* Fe3Si (Fm-3m, no. 225), under uniaxial strain of -0.8% in the [001] direction: PET-OMat-S (machine-learned potential) mean atomic volume 10.8 A^3/atom [observed: unstrained Fe3Si (Fm-3m): volume 11.24 Å³/atom (diffraction)]